Simulation summary

formula, symmetry, system, theory, remark, result, experimental value
orthorhombic ZnCd₂Te₃, Imm2, -, PET-MAD-S 1.6 (machine-learned potential), -, average volume per atom 33 Å^3/atom, -
monoclinic CrLaKO₃, C2, -, CHGNet 0.3.0 (machine-learned potential), -, average volume per atom 16 Å^3/atom, -
orthorhombic Al₁₀Fe₂La, Cmcm, -, GGA-PBE, -, largest atomic spin magnetic moment 0.000 μ_B, -
wurtzite aluminum nitride, P6₃mc, -, HSE, -, "calculated direct gap E_g,dir 5.396 eV", "band gap = 6.2 eV (wurtzite, 300 K, direct)"
AgCuSn8, C222, -, MACE-MPA-0 (machine-learned potential), without LO-TO splitting, highest Γ-point phonon frequency 132 cm⁻¹, -
trigonal ordered Si₀.₅Sn₀.₂₅Ge₀.₂₅, P31m, -1% biaxial strain parallel to (0001), SevenNet-0 (machine-learned potential), -, strain energy 1.588 meV/atom; mean biaxial stress (tension positive) -1.061 GPa, -
monoclinic AgAu₃Pd₂, C2/m, -, GGA-PBEsol, -, average volume per atom 16 Å^3/atom, -
tetragonal HfSi₅N₈, I4̄, -1.6% axial strain in the [001] direction, PBE0@PBE, -, "calculated direct gap E_g,dir 5.576 eV", -
monoclinic Al₄Pt₃, C2/m, -, r²SCAN, -, DOS near E_F (about ±0.2 eV) 0.361 states/eV per atom, -
monoclinic AuCoAs₄, C2/m, -, SevenNet-l3i5 (machine-learned potential), doubtful: it includes the strain energy of another functional's geometry, E_form 0.0 eV atom⁻¹, -
tetragonal iron (Fe), I4/mmm, -1.5% biaxial strain parallel to (001), GGA-PBE, -, average volume per atom 11 Å^3/atom, unstrained Fe (Im-3m): volume = 11.73 Å³/atom (diffraction)
orthorhombic Zr₂HfSiO₈, Amm2, -, GGA-PBE, -, calculated band-gap energy 3.5 eV, -
Ga2Te5, I4/m, -, GGA-PBEsol, -, harmonic mean of the directional hole effective masses 0.280 m_e, -
2H-silicon carbide, P6₃mc, +2% biaxial strain parallel to (0001), GFN1-xTB (tight binding), -, strain energy 13.31 meV/atom; mean biaxial stress (tension positive) 9.138 GPa, -
cubic VGaCa₂O₆, Fm3̄m, -, r²SCAN, -, magnetic moment per atom 0.0 μB per atom, -
Ba2RuSnO6, P4/mmm, -, GGA-PBEsol, doubtful, spin polarization P close to the Fermi level 6.77 %; largest atomic spin magnetic moment 0.184 μ_B, -
silicon phosphide (SiP), -, "2D form, +1% equibiaxial in-plane strain", LAK, -, conduction band minimum below the vacuum level 3.9 eV, -
tetragonal RhPt₇, P4/mmm, -, GFN1-xTB (tight binding), -, bulk modulus 176 GPa, -
GeSiN2O, Cc, -1% uniaxial strain along [010], MACE-MPA-0+D3(BJ) (machine-learned potential), -, average volume per atom 13 Å^3/atom, -
BiCl3, -, sheet, GLLB-SC, -, calculated band-gap energy 5.7 eV, -
monoclinic ordered AlP₀.₅As₀.₅, Cm, -, GGA-PBE, -, average volume per atom 22 Å^3/atom, -
trigonal ZnPbSe₂, P3m1, -, GGA-PBEsol, -, D_calc 6.154 g/cc; ⟨d_NN⟩ 2.560 Å; unit-cell edge length a 4.052 Å; c 8.172 Å; average nearest-neighbor distance at the 4-coordinate Pb site 2.955 Å, -
phenacite-type germanium nitride, -, +2% biaxial strain parallel to (0001), r²SCAN+D3(BJ), doubtful, harmonic mean of the directional hole effective masses 2.984 m_e, -
tetragonal titanium oxyfluoride (TiOF₂), P4/mmm, P = 3 GPa, LDA, -, harmonic mean of the directional hole effective masses 0.551 m_e, -
hexagonal ordered Ti₂In₀.₅Al₀.₅O, P6̄m2, -, GGA-PBE, -, DOS near E_F (about ±0.2 eV) 0.663 states/eV per atom, -
trigonal ordered CuGa₀.₅Al₀.₅O₂, P3̄m1, +0.5% axial strain in the [112̄0] direction, LDA, -, electron effective mass 0.55 m_e, -
double perovskite barium iron molybdate, -, -, GGA-PBEsol, -, magnetic moment per atom 0.4 μB per atom, "saturation moment per atom = 0.372 μB (polycrystal, 10 K, SQUID magnetometry)"
monoclinic GeSi₂N₄, P2₁/m, +0.8% biaxial strain parallel to (001), GGA-PBE, -, average volume per atom 12 Å^3/atom, -
Sr2RuSnO6, I4/m, -, LDA, not the ground state, magnetic moment per atom 0.2 μB per atom, -
cubic copper (Cu), Fm3̄m, -, PET-MAD-S 1.6 (machine-learned potential), -, G_H 44.26 GPa; VRH-averaged elastic modulus E 119.4 GPa; stiffness matrix element C11 164.2 GPa; stiffness matrix element C12 115.8 GPa; stiffness matrix element C44 66.27 GPa; Poisson's ratio (Voigt–Reuss–Hill average) 0.349, "shear modulus = 48 GPa (polycrystal, 293 K), Young's modulus = 123 GPa (fcc), C11 = 168.4 GPa (cubic, single crystal, 298 K), C12 = 121.4 GPa (fcc), C44 = 75.7 GPa (single crystal, 298 K), Poisson's ratio = 0.35 (298 K)"
zinc-blende GaSb, F-43m, -, LDA, doubtful: the gap is so narrow that the bands may be crossed or inverted, calculated band-gap energy 0.1 eV, band gap = 0.7 eV (sphalerite)
PbTiO3, P4mm, +1.2% biaxial strain in the (001) plane, vdW-DF-C09, -, strain energy 3.135 meV/atom; mean biaxial stress (tension positive) 3.338 GPa, -